Simulation summary

Within HSE06@PBE, InAlN2 in P3m1 is found to have a theoretical band gap of 1.71 eV. As measured, Al0.5In0.5N (alloy, wurtzite, P63mc) has an optical gap of 2.56 eV (film, sputtered on sapphire, degenerate n-type 10^20-10^21 cm-3, Burstein-Moss shifted). Within DFT (PBE), the (010) surface of W3Mo2 in Fmmm (6.7 Å film) is found to have a density of states within about 0.2 eV of the Fermi level of 0.985 states/eV per atom. a (001)-oriented rock-salt LiCl surface (15.4 Å slab) was studied in PW91 (remark: doubtful: it includes the strain energy of another functional's geometry), where its surface energy equals 0.13 J/m2. A 2D form of MoTaS4 was studied in optB88-vdW, where its work function equals 6.14 eV. Al3Cu2 in P-3m1, #164 (biaxially strained by +1.6% in the (0001) plane) was studied in optB86b-vdW, where its density of states within about 0.4 eV of the Fermi level equals 0.296 states/eV per atom. Within DFT (PBEsol), a 2D form of ZrS2 is found to have an ionization energy of 6.37 eV. A 2D form of CdI2-type TiTe2 (1 monolayer) was studied in DFT (LDA), where its work function equals 5.05 eV. Experimentally, TiTe2 (1T-CdI2 type, P-3m1) has a work function of 5.5 eV ((001) face, very-low-energy electron diffraction). Within MACE-MPA-0 (machine-learned potential), In4K in I4/mmm, #139 is found to have an energy of formation of -0.14 eV/atom. A sheet of SnBiSbTe4 in R3m (1 layer) was studied in DFT (PBE), where its theoretical smallest direct gap equals 0.881 eV. Within HSE06@PBE, Mo2W2SSe7 in P3m1, #156 is found to have a theoretical widest gap near the Fermi level of 1.040 eV and a theoretical gap between filled and empty levels of 1.040 eV. a (100)-oriented BiSr2 surface in I4/mmm, #139 (7.5 Å slab) was studied in DFT (PBEsol), where its work function equals 2.73 eV. AgTi3 in Imm2, #44 was studied in EAM (force field), where its energy of mixing from Ti and Ag in the P63/mmc structure equals -7.999 meV/atom. Within PET-OMAD-S (machine-learned potential), a (110)-oriented WGeSi surface in I4mm, #107 (9.2 Å slab) is found to have a surface energy of 1.94 J/m2. As substituting for Sn (site 1 of 2) in GeSi2C2Sn in P3m1 (25% As) was studied in DFT (r2SCAN), where its density of states within about 0.4 eV of the Fermi level equals 0.123 states/eV per atom. Within DFT (r2SCAN), Hg2Cd2SeTe3 in Cm, #8 is found to have a mean distance from Cd to its 4 nearest neighbours of 2.799 Å and a mean distance from Hg to its 4 nearest neighbours of 2.809 Å. BiSbSeTe2 in Pm, #6 was studied in DFT (LDA) (remark: doubtful: it includes the strain energy of another functional's geometry), where its energy of formation equals -0.18 eV/atom. Neutral H at an interstitial site (H(i)) in Pt2SSe2Te in Pm, #6 (calculated in a cell of 24 atoms) was studied in PBE+D3(BJ), where its density of states within about 0.4 eV of the Fermi level equals 0.319 states/eV per atom. Within DFT (PBEsol), a (110)-oriented half-Heusler CdLiAs surface (11.2 Å slab) (remark: doubtful: it includes the strain energy of another functional's geometry) is found to have a surface energy of 0.65 J/m2. A neutral N interstitial in Mg in Fm-3m (27-atom cell, from the pure elements) was studied in RPBE, where its defect formation energy equals -0.80 eV. A neutral Th vacancy defect (VTh) in ThSi in P63/mmc, #194 (calculated in a cell of 32 atoms) was studied in DFT (PBEsol), where its density of states within about 0.4 eV of the Fermi level equals 0.914 states/eV per atom. Ge5C in I-4m2, #119 was studied in DFT (LDA), where its density of states within about 0.4 eV of the Fermi level equals 0.096 states/eV per atom. Within DFT (LDA), a 2D form of BeSnS2 in Cm, #8 (number of layers: 3) (remark: doubtful) is found to have an ionization energy of 6.21 eV. Pb incorporated on the Al sublattice (PbAl) (site 1 of 3) in Al3In2Sb5 in Cm, #8 (on 1 of 9 sublattice sites) was studied in TPSS (remark: doubtful: it includes the strain energy of another functional's geometry), where its substitution energy equals 0.99 eV. a (111)-oriented CaF2-type NiSi2 surface (15.6 Å slab) was studied in DFT (r2SCAN), where its work function equals 4.69 eV. When NiSi2 (Fm-3m) is measured, the work function is 5.03 eV.